When Li2CdSiTe4 in I-4 is calculated with PBE+D4, the bulk modulus B_0 is 32 GPa.
When NiZrGe₂ in Pmn2₁ is calculated with GGA-PBE, the electronic DOS in a window of about ±0.2 eV centered on the Fermi energy is 0.391 states/eV per atom.
We ran r²SCAN on NbTiHf₂N₄ in Cmmm and found that its volume is 10.9 Å³ per atom.
When MgCdZn4O6 in P2/m (+0.8% biaxial strain in the (001) plane) is calculated with GGA-PBE (remark: doubtful), the directionally averaged hole effective mass (harmonic mean) is 0.748 m_e.
We ran r²SCAN on Co in Fm-3m (at 5 GPa) and found that its volume is 10.6 Å³ per atom. As measured, Co (Fm-3m) at ambient pressure has a volume of 11.13 Å³/atom (291 K, diffraction).
When NaTlF4 in R-3m is calculated with PET-MAD-S 1.6 (machine-learned potential) (remark: without LO-TO splitting), the highest phonon wavenumber at q = 0 (without LO–TO splitting) is 463 cm-1.
We ran GGA-PBE on MgPbSSe in Pmm2 and found that its E_f is -0.81 eV per atom.
We ran GGA-PBEsol on ZrZn₄Sb₂As₂ in P4/mmm (biaxially strained by +3% in the (001) plane, cell otherwise fixed) and found that its electronic DOS in a window of about ±0.2 eV centered on the Fermi energy is 0.307 states/eV per atom and its average in-plane stress (σ_xx + σ_yy)/2 (tensile > 0) is 3.856 GPa.
When MoW₂O₉ in P4/mmm is calculated with GGA-PBE, the unit-cell edge length a is 3.830 angstrom, the lattice parameter c is 11.49 angstrom, the volumetric mass density is 5.989 g/cm³ and the average nearest-neighbor distance ⟨d_NN⟩ is 1.914 angstrom.
When Mo₂NbHf₂C₅ in I4/mmm is calculated with PET-MAD-S 1.6 (machine-learned potential), the c44 is 91.92 GPa.
When GaAl₂Sc₃N₆ in C2/m is calculated with GGA-PBEsol (remark: doubtful), the static dielectric constant is 76.5.
We ran LDA on alpha-AgF2 in Pbca (+1% biaxial strain in the (001) plane) and found that its electronic DOS in a window of about ±0.4 eV centered on the Fermi energy is 0.530 states/eV per atom.
We ran GGA-PBE on Ge₅SnN₈ in Pm and found that its conduction-band effective mass is 0.20 m_e.
We ran GGA-PBE on V₂NbTaO₁₀ in Pm (+0.5% (100) biaxial strain) and found that its volume is 16.2 Å³ per atom.
When Nb₂PbLi₂O₇ in I4/mmm is calculated with SevenNet-l3i5 (machine-learned potential) (remark: without LO-TO splitting), the highest phonon wavenumber at q = 0 (without LO–TO splitting) is 766 cm-1.
When Ga3Al3As5Sb in Cm (-1% biaxial strain in the (001) plane) is calculated with MACE-MPA-0+D3(BJ) (machine-learned potential), the volume is 23.3 Å³ per atom.